Computed values

Task: estimate the DFT-HSE06 result for SnSrRb2Te4 in I-42m, #121.
Answer: theoretical direct gap E_g,dir 2.017 eV

Q: What does sX-LDA give for the (110) surface of Li2O in P42/mnm (9.1 Å film)?
A: The theoretical direct gap E_g,dir is 3.300 eV.

Q: What does r2SCAN+D4 give for the (100) CuSrSF surface in P4/nmm, #129 (13.6 Å slab)?
A: The theoretical direct gap E_g,dir is 1.996 eV.
Measurements on bulk CuSrSF (P4/nmm) find a band gap of 3.1 eV.

Task: estimate the DFT-HSE06 result for the (110) CsPSSe2 surface in Immm, #71 (5.7 Å slab).
Answer: theoretical direct gap E_g,dir 2.729 eV

Task: estimate the DFT-r2SCAN result for the (010) Cs2SiH2F4 surface in C2/m, #12 (8.8 Å slab).
Answer: theoretical direct gap E_g,dir 4.684 eV

Task: estimate the DFT-PBEsol result for the (11-20) CaGeSeO6 surface in P312, #149 (9.8 Å slab).
Answer: theoretical direct gap E_g,dir 2.076 eV

Q: What does r2SCAN+D3(BJ)-ATM give for the (001) surface of LaSeO3F in P21/m (20.1 Å film)?
A: The theoretical direct gap E_g,dir is 4.423 eV.

Q: What does MS-PBEl give for Cs2TeO2F4 in C2/m?
A: The theoretical direct gap E_g,dir is 3.924 eV.

Task: estimate the PBEsol+D3(BJ) result for the (110) surface of strontium peroxide (SrO2) in Immm, #71 (9.1 Å slab).
Answer: theoretical direct gap E_g,dir 2.424 eV

Q: What does DFT-HSE06 give for the (100) TaLa2N3O surface in Immm, #71 (5.9 Å slab)?
A: The theoretical direct gap E_g,dir is 1.393 eV.

Q: What does DFT-HSE06 give for the (100) surface of tritin tetroxide (Sn3O4) in Pbam, #55 (18.2 Å slab)?
A: The theoretical direct gap E_g,dir is 1.583 eV.

Q: What does HSE06@PBE give for KO3Br in R3m, #160?
A: The theoretical direct gap E_g,dir is 5.009 eV.

Task: estimate the PBEsol+D3 result for Sn2S3Se in Cm, #8.
Answer: theoretical direct gap E_g,dir 1.216 eV

Q: What does rVV10 give for an ultrathin sheet of cadmium iodide (CdI2) in R-3m, #166 (2-layer)?
A: The theoretical direct gap E_g,dir is 2.289 eV.
Experiment gives CdI2 (P63mc) a smallest direct gap of 3.8 eV (at an unstated temperature, by optical reflectivity, on a single crystal).

Q: What does DFT-HSE06 give for the (010) VCuRb2S4 surface in Fddd, #70 (9.9 Å slab)?
A: The theoretical direct gap E_g,dir is 1.729 eV.

Q: What does HISS give for the (010) SnPbSr2O6 surface in P21/c, #14 (11.8 Å slab)?
A: The theoretical direct gap E_g,dir is 2.698 eV.

Q: What does DFT-HSE06 give for Al2AuAgO4 in P-6m2, #187?
A: The theoretical direct gap E_g,dir is 2.766 eV.

Q: What does AM05 give for the (11-20) BiGaCsH surface in P3m1, #156 (6.8 Å slab)?
A: The theoretical direct gap E_g,dir is 1.246 eV.

Q: What does DFT-HSE06 give for the (001) Cu2LiCsBr4 surface in I222, #23 (13.5 Å slab)?
A: The theoretical direct gap E_g,dir is 3.883 eV.

Q: What does DFT-HSE06 give for the (010) SnZn2SiN4 surface in Pmn21, #31 (11.2 Å slab)?
A: The theoretical direct gap E_g,dir is 2.496 eV.

Q: What does DFT-r2SCAN give for the (11-20) surface of KZn4P3 in R-3m (8.0 Å film)?
A: The theoretical direct gap E_g,dir is 1.465 eV.

Task: estimate the MS1 result for Rb2TeAt6 in I4/m, #87.
Answer: theoretical direct gap E_g,dir 1.486 eV

Task: estimate the DFT-HSE06 result for the (110) AlGaInP3 surface in Cmc21, #36 (7.7 Å slab).
Answer: theoretical direct gap E_g,dir 2.733 eV

Task: estimate the HSEsol result for the (110) GaCaI3 surface in C2/m, #12 (19.4 Å slab).
Answer: theoretical direct gap E_g,dir 3.704 eV